Computed values

| Formula | Space group | System | Functional | Cell volume per atom [Å3/atom] | observed |
|---|---|---|---|---|---|
| cubic ordered Mg0.25Hg0.75Se | P-43m | - | r2SCAN+rVV10 | 28.2 | - |
| norsethite BaMg(CO3)2 | R-3c | non-spin-polarized | r²SCAN | 12.2 | BaMg(CO3)2 (R32): volume = 12.21 Å³/atom (diffraction) |
| monoclinic ordered Ba0.5Sr0.5I2 | P2/m | - | r2SCAN+rVV10 | 48.2 | - |
| UFe2B6 | Immm | - | r²SCAN | 8.8 | - |
| CdGa2SiN4 | I-4 | - | HSEsol | 11.3 | - |
| spinel Cu2GeO4 | I41/amd | - | r2SCAN+rVV10 | 10.6 | - |
| monoclinic SrB2O3F2 | P2_1/c | - | r²SCAN | 9.9 | - |
| kesterite Na2ZnSnS4 | - | - | HSE06 | 25.0 | - |